First-principles data

crystal, symmetry, case, method, remark, result, lab value
BiInO3, Pna21, +0.5% biaxial strain in the (010) plane, PET-OMat-S (machine-learned potential), -, V/N 14.7 Å³ per atom, unstrained BiInO3 (Pna21): volume = 13.99 Å³/atom (diffraction)
Rb2KInBr4, P2/m, +2% uniaxial strain along [001], GGA-PBEsol, without LO-TO splitting, top zone-centre optical mode 118 cm-1, -
FePdCu2, "P4mm, No. 99", under uniaxial strain of +2% in the [100] direction, MGGAC, -, magnetic moment 0.83 Bohr magnetons per atom, -
MgAgSb, F-43m, -, GGA-PBEsol, -, EPC constant λ 0.203; 300 K electron mean free path 16.36 nm, -
CaMg5As4, "P-3m1, No. 164", -, GGA-PBEsol, -, compression modulus 55 GPa, -
Ca2Mg2PAsI2, "P2/m, No. 10", -, HISS+SOC, -, calculated E_gap 1.89 eV, -
C3IN, P21/m, at 6 GPa, HSE06+D3, -, calculated minimum vertical band gap 3.484 eV, -
Sr2HfS4, "Pbam, No. 55", under uniaxial strain of +1% in the [010] direction, r²SCAN, -, maximum distance from S to its first-shell neighbors 2.633 Å; average Poisson strain -0.315 %, -